crystal & space group & method & theoretical band gap [eV] & experimental value \\
\hline
NaH$_4$N$_3$C$_3$O$_4$ & P-1, triclinic & hybrid DFT (HSE06) & 6.09 & optical gap = 5.06 eV (powder, UV/Vis absorption edge) \\